## Pt7Pd (Fm-3m, #225), external pressure of 6 GPa
EAM (force field) results
cell volume per atom: 15 A^3/atom

## InBi (P4/nmm, #129)
MACE-MPA-0 (machine-learned potential) results
cell volume per atom: 32 A^3/atom
measured: volume 29.88 Å³/atom (diffraction)